DFT results

formula & space group & system & functional & remark & result & experiment \\
\hline
tetragonal SnGeO$_2$ & P4/nmm & +3% (001) biaxial strain & rev-vdW-DF2 & - & cell volume per atom 16.7 Å³/atom & - \\
ZrTa3Si2 & Pmc21 & +3% biaxial strain in the (001) plane & DFT-PBEsol & - & computed band gap 0.00 eV & - \\
trigonal HfTa$_3$C$_2$N$_2$ & P3m1 & uniaxial [0001] strain of -1.6% & SevenNet-l3i5 (machine-learned potential) & - & cell volume per atom 11.6 Å³/atom & - \\
trigonal GeSSe & P3m1 & - & PBE+D3(BJ) & without LO-TO splitting & highest-frequency Γ mode without LO–TO splitting 348 cm^-1 & - \\
monoclinic MgCu$_2$SnSe$_4$ & C2/m & - & PET-OMAD-S (machine-learned potential) & doubtful: it relaxed to a cell whose proportions differ from the given one's by over 8% & ΔE$_f$ -0.42 eV per atom & - \\
Cd5Ga3 & Pmmm & +3% biaxial strain in the (010) plane, other dimensions held & vdW-DF-C09 & doubtful & density of states N(E) averaged over approximately E$_F$ ± 0.2 eV 0.348 states/eV per atom & - \\
tetragonal Sc$_2$YN$_3$ & I4/mmm & - & DFT (LDA) & - & density of states N(E) averaged over approximately E$_F$ ± 0.2 eV 0.028 states/eV per atom & - \\
orthorhombic HfTa$_2$NbC$_4$ & Cmmm & uniaxial [100] strain of -1.5% & DFT-PBE & - & cell volume per atom 11.4 Å³/atom & - \\
monoclinic GeHfO$_4$ & P2$_1$ & - & PBE0 & - & computed smallest direct gap 6.601 eV & - \\
tetragonal NiSi$_3$P$_4$ & I$\bar{4}$2m & under 4 GPa pressure & WC & - & cell volume per atom 16.9 Å³/atom & NiSi3P4 (I-42m) at ambient pressure: volume = 17.22 Å³/atom (diffraction) \\
Ag2LiScCl6 & Fm-3m & at 6 GPa & TASK & - & electron effective mass m* 0.43 m_0 & - \\
CrPtSe2 & P-3m1 & - & DFT-PBE & - & net magnetization 0.75 μ_B/atom & - \\
monoclinic HfSi$_2$O$_6$ & C2 & +1.6% (001) biaxial strain & SCAN & - & hole effective mass m$_h$* harmonically averaged over directions 3.576 m_0; strain energy 1.083 meV/atom; mean in-plane stress (negative in compression) 1.049 GPa & - \\
monoclinic IrPd$_3$Si$_4$ & Pm & - & DFT-PBEsol & - & cell volume per atom 14.4 Å³/atom & - \\
orthorhombic Ga$_2$PAs & Pmn2$_1$ & - & PBEsol+D3 & - & electron effective mass m* 0.07 m_0 & - \\
monoclinic K$_6$TaNbSe$_{16}$ & C2 & - & MACE-MPA-0 (machine-learned potential) & - & cell volume per atom 31.6 Å³/atom & - \\